First-principles data

[PBE+D3(BJ)] BiSbSe₃, freestanding sheet: unit cell dimension a = 4.059 angstrom, mean NN distance = 2.857 angstrom, thickness d from the bottommost to the topmost atom = 6.972 angstrom
[PBE+D3(BJ)] ordered W₀.₅Mo₀.₅SeS (space group #187), (4+4) SL: harmonic average of the effective mass of holes over crystal directions = 0.827 m₀, shear modulus (VRH average) = 45.45 GPa, Young's modulus (Voigt–Reuss–Hill average) = 109.4 GPa, C11 = 218.2 GPa, C12 = 46.06 GPa, C13 = 12.78 GPa
[DFT (PBEsol)] Co2NiIrAl4 (space group P4/mmm), 1 + 1 superlattice: mean density of states in a window of roughly ±0.4 eV centred on EF = 0.483 states/eV per atom, spin polarization around the Fermi energy = 1.22 %
[DFT (PBE)] ordered Mg₀.₅Zn₀.₅Sn₀.₅Si₀.₅O₃ (space group #146), (2+2) SL (remark: doubtful: it includes the strain energy of another functional's geometry): E_form = -2.0 eV per atom
[DFT (PBE)] ordered CsCaBr₁.₅Cl₁.₅ (space group #187), (1+1) SL: effective mass of electrons = 0.51 m₀
[DFT (PBE)] ZrTiCl2F2 (space group P-3m1), 2 + 2 superlattice (remark: doubtful): total magnetic moment per atom = 0.3 μB/atom
[DFT-LDA] BaSrZnMoO₆ (space group #216), (1+1) SL: density ρ = 6.471 g cm⁻³, mean NN distance = 2.096 angstrom, unit cell dimension a = 7.911 angstrom, mean Sr–neighbor distance (12 nearest neighbors) = 2.798 angstrom, mean Ba–neighbor distance (12 nearest neighbors) = 2.798 angstrom
[DFT (PBE)] V₆NiSi (space group #200), (1+1) SL: maximum spin magnetic moment on a single atom = 0.229 μ_B
[DFT (PBE)] Mo₂Co₃Pt₃ (space group #115): E_form = -0.1 eV per atom
[DFT (PBEsol)] CoCl2, sheet, two layers, parallel, Cl over Cl: ionization potential = 5.7 eV
[EAM (force field)] Pt (space group Fm-3m): mean atomic volume = 15 Å^3/atom [measured: volume = 15.08 Å³/atom (diffraction)]
[PBE+D3(BJ)] ordered CsNaTe₀.₅S₀.₅ (space group #99), (1+1) SL: one-third of the trace of the high-frequency dielectric tensor = 4.215, polarization-averaged long-wavelength refractive index = 2.053, linear birefringence (e-ray index minus o-ray index) = -0.015